Benchmark for Cs4CdNi3F12 (R-3m)

Lattice constant c
- calculated, PBE+U: 30.44 Å
- calculated, r2SCAN: 29.95 Å
- lab: 30 Å (diffraction)

Lattice constant a
- calculated, PBE+U: 6.301 Å
- calculated, r2SCAN: 6.202 Å
- lab: 6.21 Å (diffraction)

Volume
- calculated, PBE: 17.55 Å³/atom
- calculated, r2SCAN+U: 16.69 Å³/atom
- calculated, r2SCAN: 16.64 Å³/atom
- calculated, PET-OMat-S+D3(BJ) (machine-learned potential): 17.02 Å³/atom
- calculated, PET-OMat-S (machine-learned potential): 17.46 Å³/atom
- calculated, PBE+U: 17.44 Å³/atom
- calculated, PBEsol: 16.35 Å³/atom
- lab: 16.70 Å³/atom (diffraction)